DFT results

We ran HSE06 on Zr2MoAu (Fm-3m, No. 225) and found that its average volume per atom is 18.9 Å^3/atom.
When BaPt (R-3m, No. 166) is calculated with HSE06, the formation energy is -0.75 eV/atom.
When CsGaTe2 (P42/m) is calculated with PBEsol, the hole conductivity effective mass (directional harmonic mean) is 1.734 m₀, the polycrystalline shear modulus in the Voigt-Reuss-Hill approximation is 3.03 GPa, the Young's modulus E in the Hill approximation is 7.90 GPa, the total energy with respect to the C2/c structure is 43.77 meV atom⁻¹ and the Poisson's ratio from the Hill-averaged bulk and shear moduli is 0.302.
When SrVP2O8 (C2/m, No. 12) is calculated with PBEsol, the θ_D^el is 522.5 K.
We ran PBEsol on YLu3Sb2S2 (Cm, No. 8) and found that its lowest optical phonon frequency at Γ (imaginary shown as negative) is 65.34 cm^-1.
When ZrTiNbAu (P4mm, No. 99) is calculated with PBEsol (remark: doubtful), the average Fermi velocity is 3.319 10⁵ m/s.
We ran HSE06 on SnGeSe3 (R-3, No. 148) and found that its computed band gap E_g is 0.00 eV.
When V2In3 (C2/m, No. 12) is calculated with HSE12, the computed band gap E_g is 0.00 eV.
We ran PBEsol on Cd2GeO4 (C2/m, No. 12) (remark: doubtful) and found that its static dielectric constant ε_0 is 21.3.
When Ti3Mo2 (R-3m, No. 166) is calculated with r2SCAN-L, the computed band gap E_g is 0.00 eV.
We ran PBEsol on Na2TaNb5O16 (P1) (remark: doubtful: the cell isn't fully relaxed) and found that its isotropic aggregate V_S is 3.173 km s⁻¹ and its θ_D^el is 457.8 K.
We ran PBEsol on Li2ScYSe4 (P2/m) and found that its average volume per atom is 21.1 Å^3/atom.
We ran PBEsol on NbVW2 (Fm-3m, No. 225) and found that its average volume per atom is 15.3 Å^3/atom.
When SrTlO6I (P312, No. 149) is calculated with PBEsol+D3, the formation energy is -1.17 eV/atom.
When Cs2PtH4 (I4/mmm, No. 139) is calculated with MS2, the average volume per atom is 24.1 Å^3/atom.
When ordered Zr0.5Ti0.5O2 (C2, No. 5) ((001) biaxial strain, ε = +1.5%) is calculated with GW (G0W0 from PBE), the computed band gap E_g is 4.44 eV. As measured, unstrained Zr0.5Ti0.5O2 (alloy, Pbcn) has a band gap of 3.65 eV (diffuse reflectance at room temperature).
When delafossite PdCoO2 (R-3m, No. 166) is calculated with PET-OMAD-S (machine-learned potential), the average volume per atom is 10.1 Å^3/atom.
When ordered InSe0.5S0.5 (Cm, No. 8) ([010] axis strained uniaxially by -2%) is calculated with r2SCAN+D3(BJ) (remark: doubtful: two programs disagree under rev-vdW-DF2), the lattice constant c is 4.747 Å.
When Ag2CdGeSe2Te2 (C2) is calculated with LDA, the average volume per atom is 27.7 Å^3/atom.
We ran WC on Si3C (P3m1, No. 156) and found that its D(E) averaged from about 0.4 eV below to about 0.4 eV above E_F is 0.187 states/eV per atom.
We ran PET-OMAD-S (machine-learned potential) on CdAl4As4Te (R3m, No. 160) and found that its B_0 is 61 GPa.
We ran PBEsol on TiLi2 (P6/mmm, No. 191) (lattice fixed to that of TiAg2) and found that its D(E) averaged from about 0.2 eV below to about 0.2 eV above E_F is 0.954 states/eV per atom, its average Fermi velocity is 2.813 10⁵ m/s, its isotropically averaged Drude plasma energy is 3.747 eV, its bare in-plane plasma frequency ω_p,ab is 3.276 eV, its Drude plasma frequency for light polarized along c is 4.545 eV and its (ρλ)_avg over directions is 10.94 10⁻¹⁶ Ω m².
When Au2Cu3 (I4/mmm, No. 139) is calculated with HSE06, the average volume per atom is 14.2 Å^3/atom.
When BiInSe3 (R3m) (at 3 GPa) is calculated with r2SCAN+D3(BJ) (remark: without LO-TO splitting), the highest Γ-point phonon frequency is 203 cm^-1.